DFT results

## C5H7I2N5 (space group Pnma, orthorhombic)
SevenNet-0+D3(BJ) (machine-learned potential) results
remark: doubtful: it relaxed to a cell whose proportions differ from the given one's by over 8%
V/N: 13 Å³/atom

## AlCuPt2 (space group P2/m, monoclinic)
DFT (r2SCAN) results
V/N: 14 Å³/atom

## Nb2CSTe (space group P3m1)
r²SCAN+D3(BJ) results
V/N: 18 Å³/atom

## NiCs3O2 (space group P42/mnm, tetragonal)
DFT (r2SCAN) results
V/N: 28 Å³/atom

## CrZr2NbN4 (space group I-4m2)
DFT (r2SCAN) results
V/N: 11 Å³/atom

## ordered Sc0.5Ga0.25Al0.25N (space group I-4, tetragonal), -3% uniaxial strain parallel to [110]
DFT (r2SCAN) results
V/N: 12 Å³/atom

## Ru3NbTa (space group Cmcm, orthorhombic)
PET-MAD-S 1.6 (machine-learned potential) results
V/N: 16 Å³/atom

## Pb2Ba (space group P6/mmm, hexagonal)
PET-OMat-S (machine-learned potential) results
V/N: 41 Å³/atom

## MnPd (space group P4/mmm), +0.75% uniaxial strain along [001]
optB86b-vdW results
V/N: 14 Å³/atom
measured: unstrained MnPd (P4/mmm): volume 14.84 Å³/atom (diffraction)

## Ga3Zn4CuY2 (space group P-4m2, tetragonal), (100)-plane biaxial strain: -2%
hybrid DFT (HSE06) results
V/N: 18 Å³/atom

## RbAu2As (space group Cmcm)
PET-MAD-S 1.6+D3(BJ) (machine-learned potential) results
V/N: 30 Å³/atom

## LiRhSe2 (space group P-3m1), at 16 GPa
DFT (r2SCAN) results
V/N: 15 Å³/atom

## BaCa5ZrO8 (space group Immm)
DFT (PBEsol) results
V/N: 15 Å³/atom

## InSc5N6 (space group P4/mmm, tetragonal)
DFT (PBEsol) results
V/N: 11 Å³/atom

## AgPdPt2Mg4 (space group R-3m, rhombohedral)
HISS results
V/N: 16 Å³/atom

## Pt5Pd (space group C2/m, monoclinic), P = 5 GPa
DFT (r2SCAN) results
V/N: 15 Å³/atom

## ordered Sn0.5Ge0.5Se0.125S0.125Te0.75 (space group P-1, triclinic), (001)-plane biaxial strain: +2.4%
DFT (PBEsol) results
V/N: 28 Å³/atom

## Sn6Ag5Au (space group P-3m1, trigonal)
PET-OMat-S (machine-learned potential) results
V/N: 24 Å³/atom

## Ta3Sn (space group Pm-3n), -1% biaxial strain in the (110) plane
DFT (r2SCAN) results
V/N: 18 Å³/atom
measured: unstrained Ta3Sn (Pm-3n): volume 18.36 Å³/atom (diffraction)

## InCuTiCl6 (space group P312), +1.5% biaxial strain in the (0001) plane
PET-OMAD-S (machine-learned potential) results
V/N: 25 Å³/atom

## Pb4Ni3Pt2 (space group P3m1, trigonal)
DFT (r2SCAN) results
V/N: 19 Å³/atom

## GdRhGa (space group P-62m)
MACE-MPA-0 (machine-learned potential) results
V/N: 20 Å³/atom

## BaCdPF (space group P4/nmm)
SevenNet-0 (machine-learned potential) results
V/N: 23 Å³/atom

## Mo5S6 (space group P-31c, trigonal)
OFR2 results
V/N: 15 Å³/atom